First-principles data

MACE-MPA-0 (machine-learned potential) run on GeSi2N4 (space group Pm), -0.75% biaxial strain in the (100) plane finished: volume = 11.1 Å³/atom
HSE06 run on BiCuSeO (space group P4/nmm), -1% biaxial strain in the (110) plane finished: calculated band gap = 1.24 eV; vs experimental value: unstrained BiCuSeO (ZrSiCuAs type, P4/nmm): band gap = 0.82 eV
MACE-MPA-0 (machine-learned potential) run on rutile titanium dioxide, +2.25% biaxial strain in (001), no Poisson relaxation finished: lowest optical phonon at the zone centre (negative if imaginary) = -166.5 cm⁻¹
SevenNet-0+D3(BJ) (machine-learned potential) run on hafnium platinum sulfide (HfPtS4) (space group P2/m, #10), (100) biaxial strain, ε = -0.75% finished: lowest optical phonon at the zone centre (negative if imaginary) = 42.79 cm⁻¹
r2SCAN run on platinum palladium ruthenium silicide (Pt2Pd3RuSi3) (space group Pm, #6), uniaxial [100] strain of -1.5% finished: density of states within about 0.2 eV of the Fermi level = 0.382 states/eV per atom, energy relative to the unstrained cell = 1.406 meV/atom, uniaxial stress, positive in tension = -2.024 GPa
GFN1-xTB (tight binding) run on CuPt-ordered GaP0.5As0.5 (space group R3m, #160), +1.5% biaxial strain in (11-20), no Poisson relaxation finished: energy relative to the unstrained cell = 4.644 meV/atom, mean in-plane stress, positive in tension = 2.085 GPa
r2SCAN run on ordered Cd0.5Hg0.5Se (space group P4/mmm, #123), starting from the Amm2 structure finished: density of states within about 0.2 eV of the Fermi level = 0.297 states/eV per atom, mean Fermi velocity = 5.398 10⁵ m/s, energy relative to the P4/mmm structure = 0.00 meV/atom
PBE run on fluorite-type cobalt disilicide (space group Fm-3m, #225), uniaxial [111] strain of +1.2% finished: density of states within about 0.2 eV of the Fermi level = 0.340 states/eV per atom, mean Fermi velocity = 7.511 10⁵ m/s
r2SCAN run on 8H-zinc sulfide finished: volume = 19.6 Å³/atom; vs experimental value: volume = 19.71 Å³/atom (8-layer polytype, diffraction)
PET-OMAD-S (machine-learned potential) run on NbN (niobium nitride) (space group I4_1md, #109), (001) biaxial strain, ε = -2.25% (remark: without LO-TO splitting) finished: top optical phonon = 547 cm-1
PBE run on ordered In0.625Al0.375P0.875As0.125 (space group Cm, #8), (001) biaxial strain, ε = +3% finished: calculated band gap = 1.08 eV
LDA run on cobalt nickel silicide (CoNi2Si6) (space group Immm, #71) (remark: doubtful: it includes the strain energy of another functional's geometry) finished: energy of formation = -0.55 eV/atom